First-principles data

## Tl<sub>2</sub>PbOsO<sub>6</sub> in R-3, rhombohedral
DFT-r2SCAN results
cell volume per atom: 15.4 Å^3/atom

## MgZnGa6 in P4/mmm
DFT-r2SCAN results
cell volume per atom: 17.4 Å^3/atom

## Zr<sub>4</sub>C<sub>3</sub> in C2/m, monoclinic
DFT-r2SCAN results
cell volume per atom: 15.0 Å^3/atom

## half-Heusler ZrPdSn
DFT-r2SCAN results
cell volume per atom: 21.4 Å^3/atom
expt.: volume 21.05 Å³/atom (diffraction)

## Ba<sub>2</sub>SeS<sub>6</sub> in P-1, triclinic
r2SCAN+rVV10 results
cell volume per atom: 27.6 Å^3/atom

## Sc5AuZn4 in P4/mmm
DFT-r2SCAN results
cell volume per atom: 18.6 Å^3/atom

## SrY<sub>2</sub>Ir<sub>2</sub> in I4/mmm, tetragonal
DFT-r2SCAN results
cell volume per atom: 25.7 Å^3/atom

## EuC2 in C2/c
DFT-r2SCAN results
cell volume per atom: 16.9 Å^3/atom
expt.: volume 18.70 Å³/atom (298 K, diffraction)

## CeNiCl<sub>6</sub> in P-31m, trigonal
r2SCAN+U+rVV10 results
cell volume per atom: 26.8 Å^3/atom

## In2SnBi2 in C2/m
r2SCAN+rVV10 results
cell volume per atom: 29.1 Å^3/atom

## Y<sub>2</sub>ScSnC in P4/mmm, tetragonal
DFT-r2SCAN results
cell volume per atom: 21.8 Å^3/atom

## La<sub>2</sub>PdPt<sub>3</sub>Sn<sub>4</sub> in P-4m2, tetragonal
DFT-r2SCAN results
cell volume per atom: 22.7 Å^3/atom

## SrCoCmSbO<sub>6</sub> in Cm, monoclinic
r2SCAN+U results
cell volume per atom: 12.6 Å^3/atom

## Rb<sub>2</sub>LiMoF<sub>6</sub> in Fm-3m, cubic
r2SCAN+U results
cell volume per atom: 14.5 Å^3/atom

## LaRhIr2B in P4/mmm
DFT-r2SCAN results
cell volume per atom: 15.7 Å^3/atom

## Sc<sub>4</sub>MgRhGa<sub>2</sub> in R-3m, rhombohedral
DFT-r2SCAN results
cell volume per atom: 19.0 Å^3/atom